First-principles data

Pd5Au [C2/m], (010) surface, 4.1 Å film
functional: hybrid DFT (HSE06)
calculated bandgap energy: 0.00 eV

hexagonal Au<sub>2</sub>Sb [P6<sub>3</sub>/mmc], (11-20) surface, 6.2 Å thick film
functional: hybrid DFT (HSE06)
calculated bandgap energy: 0.00 eV

SnTaO3 [C2], (100) surface, 7.7 Å film
functional: hybrid DFT (HSE06)
calculated bandgap energy: 0.96 eV

ScNi2Al2 [P4/nmm]
functional: HSE12s
calculated bandgap energy: 0.00 eV

Ba4TeSeH4 [Cmmm]
functional: DFT (LDA)
calculated bandgap energy: 1.67 eV

trigonal Zn<sub>6</sub>S<sub>5</sub>Se [P31m], (10-10) surface, 11.4 Å thick film
functional: hybrid DFT (HSE06)
calculated bandgap energy: 3.51 eV

BaSrAg2Zn2 [P-3m1], (11-20) surface, 6.9 Å film
functional: DFT (r2SCAN)
calculated bandgap energy: 0.00 eV

monoclinic ordered WS<sub>1.5</sub>Se<sub>0.5</sub> [Pc], 2D sheet, thickness of 2 layers
functional: DFT (LDA)
calculated bandgap energy: 1.30 eV

Be2Cd2SnPb3As8 [C2]
functional: hybrid DFT (HSE06)
calculated bandgap energy: 0.00 eV

LaPt4Ni [P6/mmm]
functional: hybrid DFT (HSE06)
calculated bandgap energy: 0.00 eV

hexagonal CaPtP [P-6m2], (11-20) surface, 16.1 Å thick film
functional: hybrid DFT (HSE06)
calculated bandgap energy: 0.00 eV

monoclinic alumina [P2<sub>1</sub>/c]
functional: rSCAN
calculated bandgap energy: 5.19 eV
experiment: Al2O3 (sapphire, R-3c): band gap 8.86 eV (perpendicular orientation)

monoclinic Sr<sub>2</sub>ZnNAs [P2<sub>1</sub>/m]
functional: DFT (r2SCAN)
calculated bandgap energy: 1.11 eV

trigonal GaBAs<sub>2</sub> [P3m1], (11-20) surface, 11.0 Å thick film
functional: hybrid DFT (HSE06)
calculated bandgap energy: 0.90 eV

cubic PdAuIn<sub>2</sub> [Fm-3m], (110) surface, 7.0 Å thick film
functional: hybrid DFT (HSE06)
calculated bandgap energy: 0.00 eV

cubic magnesium selenide [I-43m]
functional: LAK
calculated bandgap energy: 3.27 eV
experiment: MgSe (zinc blende, F-43m): band gap 4.05 eV (300 K)

orthorhombic Ru<sub>2</sub>CoNi [Pmmm]
functional: PBEsol+DMFT
calculated bandgap energy: 0.00 eV

monoclinic BaSrMgGa<sub>2</sub>As<sub>4</sub> [Cm]
functional: WC
calculated bandgap energy: 0.00 eV

tetragonal ordered NiZr<sub>0.875</sub>Ti<sub>0.125</sub> [I4/mmm]
functional: PBEsol+DMFT
calculated bandgap energy: 0.00 eV

Rb2OsO2F4 [C2/m]
functional: DFT (PBEsol)
calculated bandgap energy: 1.21 eV

monoclinic IrGeSe [P2<sub>1</sub>], (001) surface, 14.2 Å thick film
functional: HSE12s
calculated bandgap energy: 0.00 eV

tetragonal ordered Ga<sub>0.4</sub>Al<sub>0.6</sub>N [I4/mmm], (110) surface, 8.2 Å thick film
functional: r2SCAN+rVV10
calculated bandgap energy: 2.15 eV
experiment: Ga0.4Al0.6N (alloy, wurtzite, P63mc): band gap 4.72 eV (film, 295 K, optical transmission)

tetragonal NbV<sub>5</sub>W<sub>4</sub> [P4/mmm], (101) surface, 12.0 Å thick film
functional: r2SCAN+SOC
calculated bandgap energy: 0.00 eV

Cd3Zn2S2Te3 [R3m], (11-20) surface, 4.3 Å film
functional: hybrid DFT (HSE06)
calculated bandgap energy: 3.06 eV

tetragonal MnGe<sub>2</sub> [I4/mcm], (100) surface, 11.7 Å thick film
functional: r2SCAN+rVV10
calculated bandgap energy: 0.00 eV

hexagonal CaAu<sub>2</sub>In [P6<sub>3</sub>/mmc]
functional: v2-sregTM
calculated bandgap energy: 0.00 eV

orthorhombic AgPbI<sub>3</sub> [Cmc2<sub>1</sub>]
functional: HSE12s
calculated bandgap energy: 3.12 eV

orthorhombic HfSiC<sub>2</sub> [Pmc2<sub>1</sub>]
functional: DFT (LDA)
calculated bandgap energy: 0.21 eV

cubic Ti<sub>3</sub>Zn<sub>2</sub>N [P4<sub>1</sub>32], (001) surface, 10.1 Å thick film
functional: hybrid DFT (HSE06)
calculated bandgap energy: 0.00 eV

ScZrZn2 [Fm-3m], (110) surface, 7.0 Å film
functional: DFT (PBEsol)
calculated bandgap energy: 0.00 eV

cubic Ni<sub>2</sub>GeS<sub>4</sub> [Fd-3m]
functional: DFT (PBEsol)
calculated bandgap energy: 0.00 eV

monoclinic TlGeF<sub>2</sub>Br [P2<sub>1</sub>/m], 2D sheet, 1-layer-thick film
functional: GW (G0W0@r2SCAN)
remark: doubtful: the cell may not be fully relaxed
calculated bandgap energy: 5.34 eV